Simulation summary

Zr8NiPtGa2 [P422] by DFT (PBEsol) => energy of formation -0.52 eV/atom
SrAuO₂ [P4/mmm] by r2SCAN meta-GGA => volume 15.2 Å³/atom
V₂Nb₂CN [P3m1] by DFT (PBEsol) => theoretical band gap 0.00 eV
Chevrel-phase Mo₃Te₄, (112̄0) plane strained biaxially by +1.6% by r2SCAN0 => energy relative to the unstrained cell 1.151 meV/atom, mean in-plane stress, positive in tension 0.627 GPa
LiMgLa2Ru2Si4 [C222], +3% biaxial strain in the (001) plane by r2SCAN+SOC => volume 19.1 Å³/atom
La₃FeAl₂O₉ [Cmmm] by PET-OMat-S (machine-learned potential) => lowest optical phonon at the zone centre (negative if imaginary) 73.94 cm⁻¹
cobalt metal [Fm3̄m] by PET-OMat-S (machine-learned potential) => volume 10.9 Å³/atom; vs experiment: volume 11.13 Å³/atom (291 K, diffraction)
RuCo2NiGe4 [Pm] by MACE-MPA-0 (machine-learned potential) (remark: without LO-TO splitting) => top optical phonon 258 cm-1
Hf2FeCoNi2GaAl [Pmm2], on the lattice of Ti2FeCoNi2GaAl by r2SCAN meta-GGA => mean distance to the nearest neighbour 2.523 Å, mean distance from the Hf site to its 8 nearest neighbours 2.531 Å
FeCr₂SnO₆ [R3] by SevenNet-0 (machine-learned potential) => volume 11.2 Å³/atom
RuCrAs₂ [Pmc2₁] by v2-sregTM => net moment 0.64 μB/atom
CdHg₂Te₃ [F222] by DFT (PBEsol) => volume 26.7 Å³/atom
Mo₂Ni [I4/mcm] by SOGGA => volume 13.6 Å³/atom
MnAl₂Ge [Cmcm], ferromagnetic by DFT-LDA (remark: doubtful) => volume 14.1 Å³/atom
TiNiGe [P6̄m2], same cell size and shape as TiIrGe by DFT-LDA (remark: doubtful) => largest spin moment on one atom 0.000 μB
RbTe [Pbam], [100] axis strained by +2.4%, remaining dimensions unchanged by DFT-LDA => theoretical smallest direct gap 0.854 eV
GeSiC [Ima2] by WC => density of states within about 0.2 eV of the Fermi level 0.386 states/eV per atom
RhIn3 [Cmcm] by r2SCAN-L => density of states within about 0.2 eV of the Fermi level 0.348 states/eV per atom
Nb₅Ag₃ [Cmm2] by r2SCAN meta-GGA => density of states within about 0.2 eV of the Fermi level 0.797 states/eV per atom
In₂AgSb [P4/mmm] by r2SCAN meta-GGA => density 7.795 g/cm³, mean distance to the nearest neighbour 3.202 Å, lattice constant a 4.809 Å, lattice constant c 4.230 Å, mean distance from the In site to its 8 nearest neighbours 3.202 Å
MoRu₅ [Cmmm], (001) plane strained biaxially by -2% by r2SCAN meta-GGA => lattice constant a 3.736 Å, lattice constant b 11.28 Å, lattice constant c 3.896 Å, density 12.16 g/cm³, mean distance to the nearest neighbour 2.636 Å, shortest distance from Ru to its first shell of neighbours 2.620 Å
Sn₃NbN [Pm3̄m] by revTPSS => volume 18.9 Å³/atom
ordered In₀.₈Al₀.₂P₀.₈Sb₀.₂ [Imm2], P = 4 GPa by HSE06 hybrid DFT => theoretical smallest direct gap 1.300 eV, median energy of the optical transitions 4.870 eV
Y3Rh2ZnIn3 [P-62m] by PET-OMAD-S (machine-learned potential) => shear modulus (Hill average) 36.93 GPa, Young's modulus (Hill average) 97.45 GPa, elastic constant C11 137.1 GPa, elastic constant C12 60.56 GPa, elastic constant C13 77.56 GPa, elastic constant C33 106.0 GPa